Calculated properties

At the HSE06 hybrid DFT level, Al3In5P4Sb4 [R3m] (+1.6% biaxial strain parallel to (0001)) shows a calculated E_g^dir of 0.205 eV, a ΔE vs. the undeformed cell of 5.376 meV/atom and an average in-plane stress (σ_xx + σ_yy)/2 (tensile > 0) of 1.887 GPa.

At the HSE03 level, Al2TeO6 [P-31m] (-1.5% biaxial strain parallel to (11-20)) shows a calculated E_g^dir of 3.712 eV.

At the GLLB-SC level, AlCd2AgSe4 [Cm] (uniaxial strain ε = -1.5% along [100]) shows a calculated E_g^dir of 1.324 eV.

At the GW (G₀W₀@HSE06) level, Ga2Se2Te [I4_1md] (-0.75% biaxial strain parallel to (001)) shows a calculated E_g^dir of 3.201 eV.

At the r2SCAN meta-GGA level, InAlSb2 [R3m] (+2% biaxial strain in the (0001) plane, other dimensions held) shows a calculated E_g^dir of 0.626 eV.

According to HSE06 hybrid DFT, Al2Te3 [I4_1md] (uniaxial strain ε = +3.6% along [110]) has a calculated E_g^dir of 2.463 eV, a ΔE vs. the undeformed cell of 2.574 meV/atom and a σ (uniaxial, tension positive) of 0.703 GPa. Experimentally, unstrained Al2Te3 (wurtzite, P63mc) has an optical gap of 2.2 eV (300 K).

According to r²SCAN+rVV10, Ge3Bi2Te6 [R-3m] (strained +3.6% in shear between [1-100] and [0001]) has a calculated E_g^dir of 0.712 eV. Experimentally, unstrained Ge3Bi2Te6 (R-3m) has a band gap of 0.24 eV (0 K, intrinsic conductivity against temperature).

According to HSE06 hybrid DFT, InAgGeSe4 [I-4] has a calculated E_g^dir of 1.935 eV and a direction-averaged hole mass m_h (harmonic mean) of 0.519 m₀.

At the PBEsol0 level, GaAl3Hg2Te8 [C2] shows a calculated E_g^dir of 2.456 eV.

According to M05-2X, Al2Se5 [C2/m] (P = 3 GPa) has a calculated E_g^dir of 4.364 eV.

At the HSE06 hybrid DFT level, Zn4HgS3Se2 [I-4m2] shows a calculated E_g^dir of 1.914 eV.

At the r2SCAN meta-GGA level, PtSnSr2O6 [Fm-3m] shows a calculated E_g^dir of 0.275 eV.

According to HISS, C14H14N4O6 [P-1] (+3% uniaxial strain along [100], other dimensions held) has a calculated E_g^dir of 4.284 eV.

According to DD-r²SCANH, AuCs2As [Cmcm] has a calculated E_g^dir of 1.889 eV.

At the r2SCAN meta-GGA level, RbRhS2 [R-3m] shows a calculated E_g^dir of 1.491 eV.

At the DFT-LDA level, Sn5MgSe6 [C2/m] (remark: doubtful: the gap is so narrow that the bands may be crossed or inverted) shows a calculated E_g^dir of 0.210 eV.

At the MGGAC level, Th3P4-type Hf3N4 (uniaxial strain ε = +2.4% along [111]) shows a calculated E_g^dir of 1.585 eV. Experiment gives unstrained Hf3N4 (cubic Th3P4 type, I-43d) a band gap of 1.8 eV (nearly direct; spectroscopy combined with theory, soft X-ray spectroscopy).

At the GW (G₀W₀@r²SCAN) level, InAlAs2 [P3m1] shows a calculated E_g^dir of 1.258 eV.

At the WC level, anatase TiO2 [I4_1/amd] (-2% biaxial strain parallel to (001)) shows a calculated E_g^dir of 2.586 eV. As measured, unstrained TiO2 (anatase, I41/amd) has a smallest direct gap of 3.5 eV.

At the HSE06 hybrid DFT level, Na6PO5Br [F-43m] shows a calculated E_g^dir of 3.996 eV.

At the r2SCAN meta-GGA level, Sn4CdZnSr4O2S12 [P-4] (using the Sr4ZnCdGe4O2S12 cell parameters) shows a calculated E_g^dir of 2.563 eV.

At the evGW@r²SCAN level, GeBiSe3 [R-3] shows a calculated E_g^dir of 1.308 eV.

According to evGW@r²SCAN, TiCu2BaS4 [I222] (P = 1.5 GPa) has a calculated E_g^dir of 2.148 eV.

According to QSGW, GaBN2 [P3m1] has a calculated E_g^dir of 5.561 eV.

According to DD-PBE0, Sn3TiO8 [Immm] (+2% biaxial strain parallel to (001)) has a calculated E_g^dir of 3.532 eV.

According to HSE06 hybrid DFT, GaVO4 [I41/amd] has a calculated E_g^dir of 4.908 eV and a median of the energy distribution of optical transitions of 8.249 eV.

According to PBE0-1/3, HgCd2Mg2Te5 [Cm] has a calculated E_g^dir of 2.811 eV.

At the HSE06 hybrid DFT level, a two-dimensional structure of ScSbSe3 (biaxial in-plane strain ε = +1.6%) shows a calculated E_g^dir of 1.811 eV.

According to HSE06 hybrid DFT, Bi2O2Se [I4/mmm] (-1.5% uniaxial strain along [100]) has a calculated E_g^dir of 2.129 eV, a direction-averaged hole mass m_h (harmonic mean) of 0.448 m₀, a ΔE vs. the undeformed cell of 1.758 meV/atom and a σ (uniaxial, tension positive) of -2.017 GPa. In experiments on unstrained Bi2O2Se (I4/mmm), the hole mass is 2.41 m_e (single crystal, longitudinal, ARPES).

According to rev-vdW-DF2+U, AsPO4 [I4_1/a] (P = 6 GPa) has a calculated E_g^dir of 3.371 eV.

According to GW (G₀W₀@HSE06), In2Cu2Te3S [C2] has a calculated E_g^dir of 0.976 eV.

According to r²SCAN+D3(BJ), C8H20AuF6N4P [C2/m] has a calculated E_g^dir of 3.832 eV.